Crystal	Symmetry	Case	Functional	Remark	Result	experiment
YNi2B2	Fddd	+2% uniaxial strain along [001]	optB88-vdW	-	average DOS within approximately ±0.2 eV of the Fermi level 0.613 states/eV per atom	-
Cr5MgTe8	#216	-	MACE-MPA-0 (machine-learned potential)	-	E_form -0.26 eV atom⁻¹	-
Pd9CrSc2	#123	-	DFT-r2SCAN	-	average DOS within approximately ±0.4 eV of the Fermi level 0.801 states/eV per atom; spin polarization near EF 23.72 %; largest atomic spin magnetic moment 3.466 Bohr magnetons	-
ZrTiFe2Ir2In2	P-4m2	-	DFT (LDA)	-	average DOS within approximately ±0.2 eV of the Fermi level 0.309 states/eV per atom	-
L12 Pd3Fe	#221	-	DFT-PBEsol	doubtful	average Fermi velocity 2.740 10⁵ m/s	-
ZrYBa2O6	#12	under an applied pressure of 15 GPa	DFT-PBEsol	doubtful: the average over energy may be far from the value at the Fermi level itself, and can even change the other way	average DOS within approximately ±0.2 eV of the Fermi level 1.014 states/eV per atom	-
rock-salt cadmium(II) selenide	-	+1.8% [110]/[001] shear strain	PET-MAD-S 1.6 (machine-learned potential)	-	E_strain 0.679 meV/atom; shear component of the stress tensor 0.513 GPa	-
vacancy-ordered double perovskite Rb2TeCl6	Fm-3m	-	DFT-PBEsol	-	atomic volume 29.0 Å3/atom	volume = 29.66 Å³/atom (diffraction)
BiHfBa2O6	#2	-	MACE-MPA-0 (machine-learned potential)	doubtful	arithmetic mean of the Voigt and Reuss shear moduli 54.44 GPa; Young's modulus E in the Hill approximation 143.1 GPa; Poisson's ratio νH in the Hill approximation 0.314; longitudinal wave velocity of the polycrystalline aggregate 5.054 km/s; transverse acoustic velocity vT in polycrystalline form 2.632 km/s; Debye temperature derived from elastic moduli 347.8 K	-
ZrSe3	P21/m	+3% biaxial strain in the (001) plane	rev-vdW-DF2	-	median optical transition energy E_med 3.626 eV; E_strain 14.75 meV/atom; ⟨σ∥⟩ (tension positive) 3.177 GPa	-
SrRh2SiGe	P4/nmm	-	SCAN	-	calculated band gap 0.00 eV	-
SnZn6SiNF	#216	-	r2SCAN+SOC	-	E_form 0.16 eV atom⁻¹	-
SiO2	P6222	+0.8% uniaxial strain along [0001]	DFT-PBEsol	-	atomic volume 13.8 Å3/atom	unstrained SiO2 (P6222): volume = 13.23 Å³/atom (diffraction)
CSi4	#44	+3% isotropic strain within the (001) plane	DFT-r2SCAN	doubtful: the k-mesh, or the interpolation on it, may be too coarse	average DOS within approximately ±0.2 eV of the Fermi level 0.036 states/eV per atom	-
Lu2AsTe	#194	-	PBEsol+SOC	-	calculated band gap 0.00 eV	-
Sr2IrO4	I4/mmm	-	DFT-HSE06	-	spin polarization near EF -100 %; elastic stiffness constant C13 76.29 GPa; elastic stiffness constant C33 252.1 GPa; elastic stiffness constant C44 63.34 GPa; largest atomic spin magnetic moment 0.550 Bohr magnetons	Sr2IrO4 (I41/acd): ordered moment = 0.208 μB (for Ir, at 4 K, by neutron diffraction, on a single crystal)